Computed values

Formula, Symmetry, System, measured, Method, Computed minimum direct band gap [eV]
AgZnVO4, I-4, -, -, r2SCAN meta-GGA, 2.579
(110) baddeleyite-type TaNO surface, -, 10.5 Å film, "bulk TaNO (P21/c): smallest direct gap 2.67 eV (powder, optical)", HSE12, 3.262
(11-20) TiSiC₂ surface, "P3m1, #156", 9.7 Å film, -, HSE06 hybrid DFT, 1.748
CaH2F4, Fddd, "(010) surface, 12.6 Å film", -, r2SCAN meta-GGA, 8.056
(100) Ca₂SnO₄ surface, "Pbam, #55", 5.7 Å film, bulk Ca2SnO4 (Pbam): band gap 5.05 eV, r2SCAN meta-GGA, 2.021
SnO2, P-3m1, -, SnO2 (P42/mnm): band gap 3.6 eV (0 K), optB88-vdW, 1.230
(010) Ge₂Bi₂Se₅ surface, "Cm, #8", 5.7 Å film, -, GGA-PBEsol, 1.034
MgLa2HfO6, R-3, "(11-20) surface, 5.7 Å film", -, HSE06 hybrid DFT, 5.001
(001) orthorhombic BaCu₂S₂ surface, -, 20.4 Å film, "bulk BaCu2S2 (α, Pnma): band gap 2.3 eV", HSE06 hybrid DFT, 1.776
BeP2, P41212, "(001) surface, 8.5 Å film", -, MGGAC, 2.213
(11-20) Ga₃N₂P surface, "P3m1, #156", 5.1 Å film, -, DFT-LDA, 0.988
ScSe₂, -, "(001) slab, about 10 Å thick, with Te for the outermost Se", -, HSE06 hybrid DFT, 1.340
CaHgO2, P63/mmc, "(11-20) surface, 7.1 Å film", -, HISS, 4.525
(001) Cd₃O₂Cl₂ surface, "P2₁/c, #14", 8.9 Å film, -, DFT-LDA, 1.669
CsTlCu₂Cl₄, "I222, #23", -, -, HISS, 4.906
(010) Mg₂Cd₃STe₄ surface, "Cm, #8", 4.5 Å film, -, WC, 2.547
(11-20) ZnBi₂O₆ surface, "P-31m, #162", 10.9 Å film, bulk ZnBi2O6 (P42/mnm): optical gap 1.53 eV (diffuse reflectance), r²SCAN+D3(BJ), 0.951
(010) YInSe₃ surface, "P2₁/m, #11", 6.2 Å film, -, HSE06 hybrid DFT, 2.397
KBr₃, "R-3m, #166", -, -, HSE06 hybrid DFT, 3.540
CsRbCaCl₄, -, "(100) slab, about 8 Å thick", -, HSE06 hybrid DFT, 5.742
(100) KLi₂F₃ surface, "I4/mmm, #139", 5.6 Å film, -, r2SCAN meta-GGA, 6.839
(110) NaCaP surface, "F-43m, #216", 14.2 Å film, -, r2SCAN meta-GGA, 1.953
(11-20) CsRbY₂Se₄ surface, "P-6m2, #187", 6.3 Å film, -, r2SCAN meta-GGA, 1.931
(010) Al₂GaP₂As surface, "Imm2, #44", 5.9 Å film, -, HSE06@PBE, 1.288